Computed values

DD-RSH-CAM with spin-orbit coupling run on LaMoN₃ in No. 15 finished: computed bandgap = 3.4 eV
r2SCAN+rVV10 run on NaCl-type LaAs finished: computed bandgap = 0.0 eV
r2SCAN+rVV10 run on Cu₃Nb₂N₃S in No. 4 finished: computed bandgap = 0.0 eV
r2SCAN run on SrMo₂O₇ in No. 40 finished: computed bandgap = 3.3 eV
HSE06+D3 run on CBi₂ in No. 164 finished: computed bandgap = 0.0 eV
r2SCAN run on RbF in No. 63 finished: computed bandgap = 6.7 eV; vs experimental value: RbF (Fm-3m): optical gap = 9.5 eV (lowest absorption peak)
r2SCAN run on TiIrP in P63mc finished: computed bandgap = 0.0 eV
HSE06 run on ilmenite-type LiAsO₃ finished: computed bandgap = 5.8 eV
HSE06 run on SrCaScO₃Cl in No. 129 finished: computed bandgap = 5.6 eV
r2SCAN+rVV10 run on InGaSb₄ in No. 8 finished: computed bandgap = 0.0 eV
r2SCAN+U run on NiIn₂O₅ in No. 12 finished: computed bandgap = 0.8 eV
HSE06 run on La₃YSc₃AlO₁₂ in No. 1 finished: computed bandgap = 6.0 eV
HSE06 run on GaNbO₄ in No. 88 finished: computed bandgap = 4.1 eV
HSE06 run on TiPtPb in No. 216 finished: computed bandgap = 1.1 eV
r2SCAN run on NiAg₃ in No. 129 finished: computed bandgap = 0.0 eV
r2SCAN run on BaSO₄ in No. 63 finished: computed bandgap = 5.6 eV
HSE06 run on stannite Cu₂HgSiTe₄ in No. 121 finished: computed bandgap = 0.8 eV
r2SCAN+U run on BaLa2MnO6 in P21 finished: computed bandgap = 2.7 eV
HSE06 run on RbLi(NO₃)₂ in No. 148 finished: computed bandgap = 4.6 eV
HSE06 run on Rb₄NaGeO₃(NH)(NH₂) in No. 2 finished: computed bandgap = 3.1 eV
r2SCAN run on ScAl₃O₆ in No. 206 finished: computed bandgap = 5.0 eV
HSE06 run on BaCa₂MnPHF₄ in No. 160 finished: computed bandgap = 2.0 eV
r2SCAN run on MnIr4Ga in P-6m2 finished: computed bandgap = 0.0 eV
r2SCAN+U run on paramelaconite (Cu₄O₃) finished: computed bandgap = 1.2 eV; vs experimental value: Cu4O3 (paramelaconite, I41/amd): optical gap = 1.75 eV (298 K, approximate, sputtered film, direct allowed transition assumed, Tauc plot)